First-principles data

Formula  Space group  Method  Result  lab value
trigonal KCuPtS3  P-31m  HSE06  theoretical least direct gap 2.06 eV; theoretical band gap with spin-orbit coupling 1.60 eV  -
rhombohedral Na3Ca3NbO7  R3  HSE06  theoretical least direct gap 5.31 eV; density 3.64 g/cm³; energy above competing phases 39 meV/atom  -
monoclinic GeTa2O6  C2/c  HSE06  theoretical least direct gap 3.53 eV  -
trirutile Ta2VO6  -  HSE06  theoretical least direct gap 1.63 eV; density 8.11 g/cm³; energy above competing phases -45 meV/atom  -
trigonal MoHg7P13  P-3  HSE06  theoretical least direct gap 0.60 eV  -
tetragonal CuBe2AlSe4  I-4  HSE06  theoretical least direct gap 3.02 eV; density 4.57 g/cm³; energy above competing phases 20 meV/atom  -
tetragonal SrZnO2  P4/mmm  HSE06  theoretical least direct gap 1.01 eV; theoretical band gap with spin-orbit coupling 0.59 eV  SrZnO2 (Pnma): band gap = 3.95 eV (nanostructure, optical absorption edge)
MgZn(CN2)2  I212121  HSE06  theoretical least direct gap 5.33 eV  -
monoclinic Na2Si2O5  P2/c  HSE06  theoretical least direct gap 6.47 eV  -
B-Ta2O5  C2/c  HSE06  theoretical least direct gap 4.92 eV; density 8.73 g/cm³; energy above competing phases 9 meV/atom  Ta2O5 (Amm2): band gap = 4.0 eV (powder, diffuse reflectance); Ta2O5 (rhombic): density = 8.2 g/cm³
orthorhombic Y3O4F  Cmc2_1  HSE06  theoretical least direct gap 5.41 eV; theoretical band gap with spin-orbit coupling 5.41 eV  -
tetragonal Na2MgSnSe4  I-42m  HSE06  theoretical least direct gap 2.74 eV  -